1. BaYbSi₄N₇ (P6₃mc): r2SCAN shifted to the HSE06 gap refractive index at long wavelengths 2.02, electronic permittivity 4.09, refractive index at 589 nm 2.05, birefringence at long wavelengths 0.013, birefringence at 589 nm 0.016, Abbe number 41
2. BaTiS₃ (Cmc2₁): r2SCAN shifted to the HSE06 gap refractive index at long wavelengths 2.97, electronic permittivity 8.79, refractive index at 589 nm 2.78, birefringence at long wavelengths 0.530, birefringence at 589 nm 0.603, onset of direct absorption at 1 per μm 1.26 eV; vs experiment: BaTiS3 (P63/mmc): refractive index 2.61 (in the basal plane, polarised FTIR with ellipsometry); BaTiS3 (P63cm): size of the birefringence 0.8 (at 4000 nm, polarised FTIR reflectance with ellipsometry)
3. Rb2Ca2NpO6 (C2/m): r2SCAN shifted to the HSE06 gap refractive index at long wavelengths 1.77, electronic permittivity 3.13, refractive index at 589 nm 1.80, birefringence at long wavelengths 0.084, birefringence at 589 nm 0.091, Abbe number 38
4. CuC10O2N2H8S2 (P-1): r2SCAN+rVV10 shifted to the HSE06 gap refractive index at long wavelengths 1.94, electronic permittivity 3.75, refractive index at 589 nm 2.01, birefringence at long wavelengths 0.587, birefringence at 589 nm 0.666, Abbe number 17